Simulation summary

crystal & symmetry & system & method & remark & result & experiment \\
\hline
Sr$_2$MgH$_6$ (strontium magnesium hydride) & #164 & - & r²SCAN & - & net moment 0.00 μB per atom & - \\
Mg$_2$O(OH)$_2$ & #164 & - & r2SCAN+rVV10 & - & energy of formation -2.20 eV per atom & - \\
TaRu$_3$ intermetallic & #187 & (10$\bar{1}$1)-oriented surface & r²SCAN & - & surface energy 2.70 J/m² & - \\
Cu$_2$GaBSe$_4$ & #82 & - & the RPA on formation and cohesion (on r2SCAN's orbitals) & - & cohesive energy by the RPA 3.48 eV per atom; formation energy by the RPA -0.438 eV per atom & - \\
Ti$_3$Zn$_2$O (titanium zinc oxide) & #213 & - & r2SCAN+DMFT at 600 K with a fixed double counting & - & magnetic ions' share of the states at the poorer edge of the gap by DMFT, taken as 0 if there is no gap or a wide band sets it 0.00 % & - \\
Ru2TiGe & Fm-3m & (331) surface & r²SCAN & - & work function 4.28 eV & - \\
ThFeSi$_3$ (thorium iron silicide) & #107 & - & r²SCAN & - & volume 16.5 Å³ per atom & - \\
AlSiTe & #166 & - & r²SCAN & - & density 3.61 g/cm³; energy above competing phases 1 meV/atom; cohesive energy 3.82 eV/atom & - \\
TlBi$_2$F$_7$ (thallium bismuth fluoride) & #65 & (110)-oriented surface & r2SCAN+rVV10 & - & surface energy 0.33 J/m² & - \\
AlTiN$_2$ (aluminum titanium nitride) & #123 & - & the RPA on formation and cohesion (on r2SCAN's orbitals) & from hcp Ti & formation energy by the RPA -1.43 eV per atom & - \\
CaMnSe$_2$ (calcium manganese selenide) & #156 & - & r²SCAN & - & shear modulus 16 GPa; Young's modulus 44 GPa & - \\
FeAl3Si2 & Pbcn & (001) surface, no spin & r²SCAN & - & surface energy 1.43 J/m² & - \\
kieserite (MgSO$_4$·H$_2$O) & - & - & r2SCAN+rVV10 & - & volume 9.7 Å³ per atom & volume = 9.88 Å³/atom (diffraction) \\
CrZrN$_2$ (chromium zirconium nitride) & #62 & double counting: following, bands: r2scan, kelvin: 600 & r2SCAN+DMFT at 600 K & - & magnetic ions' share of the states at the poorer edge of the gap by DMFT, taken as 0 if there is no gap or a wide band sets it 0.00 % & - \\
Ti$_5$FeSb$_2$ (titanium iron antimonide) & #140 & - & PBEsol+DMFT at 600 K with a fixed double counting, paramagnetic & - & paramagnet's gap by DMFT 0.0 eV; mass enhancement by DMFT 1.40; electronic heat capacity coefficient γ by DMFT, per formula unit 35.5 mJ/(mol K²); largest instantaneous local moment along one axis by DMFT 1.95 μB; paramagnet's largest lasting local moment along one axis by DMFT 0.70 μB & - \\
wurtzite aluminum nitride & #186 & - & diffusion Monte Carlo on cohesion (with LDA's fixed nodes, against r2SCAN) & - & correction by diffusion Monte Carlo to the cohesive energy -0.01 eV per atom & - \\
GaTeCl(010) surface & #58 & - & r2SCAN+rVV10 & - & surface energy 0.13 J/m² & - \\
SrLaMnTaO6 & Pc & - & r2SCAN+U & - & density 6.99 g/cm³; energy above competing phases -23 meV/atom & - \\
TlNiP$_3$O$_9$ & #146 & - & r2SCAN+U & the magnetic order is undecided & net moment 0.14 μB per atom & - \\
ZrNbSn intermetallic & #139 & - & r²SCAN & - & energy of formation -0.47 eV per atom & - \\
RbScSe2 & R-3m & - & HSE06 & - & theoretical band gap 2.33 eV & - \\
LuGa(BO3)2 & R-3 & - & r²SCAN & - & net moment 0.00 μB per atom & - \\
CeFeCo & Imma & - & r²SCAN & - & shear modulus 22 GPa; Young's modulus 62 GPa & - \\
BaSrO2 & R-3m & - & r²SCAN & - & energy of formation -2.81 eV per atom & - \\